{"formula": "HfTiCo3GeSi3", "sg": "Pm", "case": "+6.75% shear strain between [010] and [001]", "xc": "DFT-PBEsol", "calculated energy band gap [eV]": 0.00}
{"formula": "As4P3Br3", "case": "two-dimensional crystal, -2.4% uniaxial strain along a shortest lattice vector", "xc": "HSE06@PBE", "calculated energy band gap [eV]": 1.67}
{"formula": "CuIn2", "sg": "I4/mmm, tetragonal", "xc": "PBE+SOC", "calculated energy band gap [eV]": 0.00}
{"formula": "ordered BaZr0.5Ti0.5O3", "sg": "Amm2, orthorhombic", "xc": "DFT-PBEsol", "calculated energy band gap [eV]": 2.70, "experimental value": "BaZr0.5Ti0.5O3 (alloy, Pm-3m): band gap = 3.3 eV (diffuse reflectance)"}
{"formula": "ordered Mg0.25Cd0.5Zn0.25Te", "sg": "Cm, monoclinic", "case": "-2% biaxial strain in the (001) plane", "xc": "PBE0@PBE", "calculated energy band gap [eV]": 2.46}
{"formula": "PdCu3InBi", "sg": "P-6m2, hexagonal", "case": "at 8 GPa", "xc": "DFT-r2SCAN", "calculated energy band gap [eV]": 0.00}
{"formula": "Zn4As2Se", "sg": "P-6m2, hexagonal", "xc": "rVV10", "calculated energy band gap [eV]": 0.00}
{"formula": "monoclinic GaAlO3", "xc": "DFT (LDA)", "calculated energy band gap [eV]": 3.46, "experimental value": "GaAlO3 (alloy, R-3c): band gap = 6.45 eV (film, XPS energy-loss onset)"}
{"formula": "Ba3Cd2Sb4", "sg": "C2/m, monoclinic", "case": "+1% uniaxial strain along [010]", "xc": "WC", "calculated energy band gap [eV]": 0.00}
{"formula": "LaMgSi", "sg": "I41md, tetragonal", "xc": "DFT (LDA)", "calculated energy band gap [eV]": 0.00}
{"formula": "PbSb2Te4", "sg": "R-3m, rhombohedral", "xc": "DFT-HSE06", "calculated energy band gap [eV]": 0.43}
{"formula": "SrC2-II", "case": "-2% uniaxial strain along [001]", "xc": "PBE0@PBE", "calculated energy band gap [eV]": 4.24}
{"formula": "Al2AsN", "sg": "Cm, monoclinic", "case": "+0.5% biaxial strain in the (010) plane", "xc": "DFT-r2SCAN", "calculated energy band gap [eV]": 0.00}
{"formula": "W2Co2CuAl3", "sg": "Pmmm, orthorhombic", "xc": "DFT-r2SCAN", "calculated energy band gap [eV]": 0.00}
{"formula": "příbramite (CuSbSe2)", "sg": "Pnma, orthorhombic", "case": "-2% biaxial strain in the (010) plane", "xc": "HSE06+D3(BJ)", "calculated energy band gap [eV]": 1.18, "experimental value": "unstrained CuSbSe2 (Pnma): band gap = 1.09 eV"}
{"formula": "InGaAlN3", "sg": "Cm, monoclinic", "xc": "DFT-PBE", "calculated energy band gap [eV]": 1.23}
{"formula": "ceria (CeO2)", "sg": "Fm-3m", "case": "-1% uniaxial strain along [110]", "xc": "PBE+D3(BJ)+SOC", "calculated energy band gap [eV]": 1.75, "experimental value": "unstrained CeO2 (fluorite, Fm-3m): band gap = 3.23 eV (diffuse reflectance)"}
{"formula": "ordered Sc0.5Ga0.5N", "sg": "R-3m, rhombohedral", "xc": "PBE0", "calculated energy band gap [eV]": 2.65}
{"formula": "half-Heusler TiPtSn", "case": "-1.5% biaxial strain in the (001) plane", "xc": "DFT-HSE06", "calculated energy band gap [eV]": 1.35}
{"formula": "PdAu4Cu3Sn4", "sg": "C2/m, monoclinic", "case": "at 1.5 GPa", "xc": "DFT (LDA)", "calculated energy band gap [eV]": 0.00}
{"formula": "AlYO3", "sg": "P3m1, trigonal", "case": "at 4 GPa", "xc": "HSE06@PBE", "calculated energy band gap [eV]": 4.89}
{"formula": "CsRbSnI6", "sg": "F-43m, cubic", "case": "+0.75% uniaxial strain along [111]", "xc": "DFT-HSE06", "calculated energy band gap [eV]": 0.71}
{"formula": "BaZnF2Cl2", "sg": "R-3m, rhombohedral", "xc": "DFT-PBEsol", "calculated energy band gap [eV]": 3.17}
{"formula": "hexagonal ReB2", "sg": "P63/mmc", "case": "at 8 GPa", "xc": "DFT (LDA)", "calculated energy band gap [eV]": 0.00}